Simulation summary

crystal & symmetry & system & functional & remark & result & expt. \\
\hline
RuCo5Cu2 & P-6m2 & +3.38% shear strain between [11-20] and [0001] & v2-sregTM & - & computed band gap 0.00 eV & - \\
C11H24Cl6In2Te2 & P-1 & - & mBEEF & doubtful: it includes the strain energy of another functional's geometry & E_form -0.37 eV per atom & - \\
Pb2SeS & P4/mmm & +1.5% shear, axes [001] and [110] & DFT (PBEsol) & - & strain energy Es 0.272 meV atom⁻¹; shearing stress (τ) 0.273 GPa & - \\
Cu2PtY3Mg3 & P-62m & - & DFT (r2SCAN) & - & a 7.349 angstrom; c-axis length 4.122 angstrom; crystal density 5.700 g/cm³; ⟨dNN⟩ 2.843 angstrom; shortest Mg nearest-neighbour distance 2.724 angstrom; longest Mg bond length in the first coordination shell 3.328 angstrom & - \\
Ga2SiGeO6 & P31m & pressure: 6 GPa & DFT (r2SCAN) & - & conduction-band effective mass 0.36 m0 & - \\
Hf2ZrPd4Ge2Si2 & Immm & on the lattice of Hf2ZrNi4Ge2Si2 & PET-OMat-S (machine-learned potential) & - & G_Hill 107.1 GPa; modulus of elasticity (Hill average) 285.8 GPa; Voigt-Reuss-Hill Poisson ratio ν_VRH 0.334; longitudinal wave velocity of the polycrystalline aggregate 6.202 km s⁻¹; speed of sound (shear waves, polycrystal) 3.098 km s⁻¹; Debye temperature (elastic) 423.9 K & - \\
VTeS & P2/m & opposite spins on successive (010) layers & HISS & - & computed band gap 0.00 eV & - \\
Ir3PuB2 & P6/mmm & - & MACE-MPA-0 (machine-learned potential) & - & lowest Γ-point phonon frequency excluding acoustic modes (imaginary reported as negative) 72.36 cm-1 & - \\
SbNO & Cc & - & hybrid DFT (HSE06) & - & computed direct gap Eg,dir 3.095 eV; G_Hill 13.04 GPa; modulus of elasticity (Hill average) 32.21 GPa; Voigt-Reuss-Hill Poisson ratio ν_VRH 0.235; longitudinal wave velocity of the polycrystalline aggregate 3.054 km s⁻¹; speed of sound (shear waves, polycrystal) 1.798 km s⁻¹ & - \\
CaMg2S3 & C2/c & - & DFT (r2SCAN) & doubtful & conduction-band effective mass 0.46 m0 & - \\
PrAg7O12 & Im-3 & +0.75% uniaxial strain along [110] & MS-PBEl & - & N(E) within ~0.4 eV of EF 0.302 states/eV per atom & - \\
Al2CoRh & Fm-3m & - & MACE-MPA-0 (machine-learned potential) & - & bulk modulus 192 GPa & - \\
chalcopyrite silver gallium selenide & - & - & DFT (PBEsol) & - & computed direct gap Eg,dir 0.234 eV & band gap = 1.76 eV (single crystal, 295 K, optical absorption edge) \\
Pt2HfNbTe8 & C2/m & - & r2SCAN+rVV10 & - & N(E) within ~0.4 eV of EF 0.412 states/eV per atom & - \\
IrCuO4 & Cmmm & - & N12 & doubtful & atomic volume 10.3 Å³ per atom & - \\
ramsdellite-type titanium dioxide & - & [010] axis strained uniaxially by -1.5% & GFN1-xTB (tight binding) & - & atomic volume 9.8 Å³ per atom & unstrained TiO2 (Pnma): volume = 11.43 Å³/atom (diffraction) \\